First-principles data

wurtzite GaAs [P63mc], Be substituting for Ga, 1 in 18
functional: DFT-PBEsol
lattice parameter along the a axis: 3.980 Å
unit-cell parameter c: 6.592 Å
mean dopant–neighbour distance over the 4 closest atoms: 2.276 Å
ΔV/V (per-atom volumes): -1.744 %

SiGeC2 [P-4m2], As(C) (next to 4 Si), sublattice concentration 1/16
functional: DFT-r2SCAN
lattice parameter along the a axis: 3.208 Å
unit-cell parameter c: 9.035 Å
mean dopant–neighbour distance over the 4 closest atoms: 2.239 Å
ΔV/V (per-atom volumes): 4.626 %

TlNaF2 [R-3m]
functional: DFT-PBEsol
lattice parameter along the a axis: 3.492 Å
unit-cell parameter c: 18.46 Å

HfSn2SiO8 [Cmm2], Ga substituting for Sn (site 1 of 2), 1 in 8
functional: DFT-PBEsol
lattice parameter along the a axis: 6.531 Å
unit-cell parameter b: 6.552 Å
unit-cell parameter c: 6.156 Å
mean dopant–neighbour distance over the 6 closest atoms: 2.030 Å
ΔV/V (per-atom volumes): -0.914 %

silver tetrathiophosphate (Ag3PS4) [Pmn2_1]
functional: DFT-PBEsol
lattice parameter along the a axis: 7.537 Å
unit-cell parameter b: 6.781 Å
unit-cell parameter c: 6.450 Å
ρ_calc: 4.865 g cm⁻³
average nearest-neighbor distance: 2.220 Å
mean separation ⟨d⟩ between phosphorus and its 4 closest neighbors: 2.069 Å
expt.: a = 7.638, b = 6.853, c = 6.498 Å (single crystal, 296 K, single-crystal XRD, on the paper's own axes)

SnSiO4 [P2]
functional: DFT-PBEsol
lattice parameter along the a axis: 5.747 Å
unit-cell parameter b: 4.979 Å
unit-cell parameter c: 9.309 Å
conventional-cell β: 91.73 °

InGaSe2 [Cm]
functional: PBE+D3(BJ)
lattice parameter along the a axis: 16.52 Å
unit-cell parameter b: 3.894 Å
unit-cell parameter c: 12.10 Å
ρ_calc: 5.281 g cm⁻³
average nearest-neighbor distance: 2.535 Å
conventional-cell β: 123.9 °

orthorhombic bismuth orthoniobate, Pb(Bi), sublattice concentration 1/8
functional: DFT-PBEsol
lattice parameter along the a axis: 5.703 Å
unit-cell parameter b: 11.62 Å
unit-cell parameter c: 5.000 Å
mean dopant–neighbour distance over the 4 closest atoms: 2.292 Å
ΔV/V (per-atom volumes): 0.011 %

Ru2Ni [P-3m1], Co substituting for Ru, 12.5% Co
functional: DFT-PBEsol
lattice parameter along the a axis: 2.604 Å
unit-cell parameter c: 6.265 Å
mean dopant–neighbour distance over the 12 closest atoms: 2.578 Å
ΔV/V (per-atom volumes): -2.401 %

SnPtS2Se2 [P3m1], Sb substituting for S (site 2 of 2), 1 in 8
functional: PBE+D3(BJ)
lattice parameter along the a axis: 3.754 Å
unit-cell parameter c: 10.74 Å
mean dopant–neighbour distance over the 3 closest atoms: 2.864 Å
ΔV/V (per-atom volumes): -0.541 %

Hf4AuAgAl6 [C2/m]
functional: DFT-PBEsol
lattice parameter along the a axis: 8.994 Å
unit-cell parameter b: 5.287 Å
unit-cell parameter c: 9.155 Å

SnSi3Ge4 [Pmm2], As(Ge) (next to 2 Si and 2 Sn), sublattice concentration 1/16
functional: DFT-PBEsol
lattice parameter along the a axis: 4.000 Å
unit-cell parameter b: 8.100 Å
unit-cell parameter c: 5.683 Å
mean dopant–neighbour distance over the 4 closest atoms: 2.545 Å
ΔV/V (per-atom volumes): 0.140 %